Simulation summary

According to perturbation theory (r²SCAN+U), Tl2Ni2O7 (C2) has a high-frequency dielectric constant ε∞ used in the AMSET calculation of 7.1.
At the r2SCAN level, zinc beryllium telluride (ZnBe4Te5) (I-4) (temperature: 300, grain: 20) shows a highest principal lattice thermal conductivity (LTC) at room temperature from an r2SCAN phonon BTE calculation of 22.79 W/m·K, a direction-averaged phonon thermal conductivity of the isotopically pure crystal at room temperature from the Boltzmann transport equation with r2SCAN of 25.93 W/m·K, a four-phonon scattering fraction for heat-carrying modes at room temperature from the Boltzmann transport equation with r2SCAN of 6.3 %, a r2SCAN BTE mean free path Λ50 at 50% thermal conductivity accumulation at room temperature of 175.4 nm, a κ_lat along the a axis at room temperature from the phonon Boltzmann equation in r2SCAN of 22.79 W/m·K and a BTE-calculated b-direction phonon thermal conductivity κph at room temperature in r2SCAN of 22.79 W/m·K.
At the r2SCAN level, CsV4S8 (C2) shows a highest magnetic moment on any atom of 1.33 μB and a magnetization of 0.00 T.
According to r2SCAN, the (11-20) surface of Tl3Au5S4 (R-3m) (remark: perhaps lowered by a distortion) has a surface energy per unit area of 0.22 J m-2.
At the PBEsol level, ZnGa5P6 (Cm) shows a total magnetic moment per atom of 0.00 μB/atom.
According to r2SCAN, Bi3DyPbSi3O13 (P-3) has a formation energy from the elements of -2.40 eV/atom.
At the r2SCAN level, copper titanium tantalum oxide (Cu3TiTa3O11) (C2) shows a volume of 11.5 Å³ per atom.
At the r²SCAN+U level, V2O5 (vanadium pentoxide) (Cc) shows a total magnetic moment per atom of 0.00 μB/atom.
At the r²SCAN+rVV10 level, tin molybdenum technetium selenide (SnMo4Tc2Se8) (P-1) shows a total magnetic moment per atom of 0.00 μB/atom.
At the r2SCAN level, scandium niobium nitride (Sc2Nb2N) (P4/nmm) shows a volume of 16.4 Å³ per atom.
At the r²SCAN+rVV10 level, Na3CaNb4O12 (Pm) shows a volume of 11.7 Å³ per atom.
At the r²SCAN+rVV10 level, the (001) face of strontium copper tin telluride (SrCu2Sn2Te4) (Cm) (remark: perhaps lowered by a distortion) shows a surface energy per unit area of 0.40 J m-2.
At the r²SCAN+rVV10 level, Hg2GaTe3Br (P21) shows a volume of 33.2 Å³ per atom.
At the r2SCAN level, ZnSiAsP (I212121) shows a compression modulus of 85 GPa.
At the r2SCAN level, Ag2F (silver subfluoride) (R-3m) shows a volume of 14.8 Å³ per atom. As measured, Ag2F (P-3m1) has a volume of 14.56 Å³/atom (diffraction).
According to r2SCAN, lanthanum platinum germanide (LaPtGe2) (Immm) has a compression modulus of 111 GPa.
At the r2SCAN level, calcium hafnium fluoride (CaHfF6) (Fm-3m) shows a volume of 19.2 Å³ per atom.
According to r²SCAN+rVV10, Al2Ga3InMg2Li2Te8 (P21) has a calculated smallest direct gap of 0.37 eV.
According to derived from displacements and Berry phases for the dielectric response (r²SCAN+U), CuTa2O6 (copper(II) tantalate) (P21/c) has an ω_min of the polar optical modes of 125 cm-1.
According to HSE06, cadmium tin iodide (CdSnI6) (R3) has a calculated bandgap of 1.67 eV.
According to r2SCAN, zirconium titanium iridium antimonide (ZrTiIr2Sb2) (P-4m2) (temperature: 300) has a highest principal lattice thermal conductivity (LTC) at room temperature from an r2SCAN phonon BTE calculation of 16.47 W/m·K, a direction-averaged phonon thermal conductivity of the isotopically pure crystal at room temperature from the Boltzmann transport equation with r2SCAN of 16.02 W/m·K, a four-phonon scattering fraction for heat-carrying modes at room temperature from the Boltzmann transport equation with r2SCAN of 4.0 %, a r2SCAN BTE mean free path Λ50 at 50% thermal conductivity accumulation at room temperature of 68.3 nm, a κ_lat along the a axis at room temperature from the phonon Boltzmann equation in r2SCAN of 16.47 W/m·K and a BTE-calculated b-direction phonon thermal conductivity κph at room temperature in r2SCAN of 16.47 W/m·K.
According to r2SCAN, intermetallic Ti2Cu2Be15 (R-3m) has a formation energy from the elements of -0.20 eV/atom.
At the PBEsol level, the (113) face of zirconium ruthenium carbide (Zr3RuC) (P4/mmm) shows a surface energy per unit area of 2.18 J m-2.
According to r2SCAN, BiNa2SbSe4 (P21/m) (remark: without LO-TO splitting) has a highest phonon wavenumber at q = 0 (without LO–TO splitting) of 188 cm-1.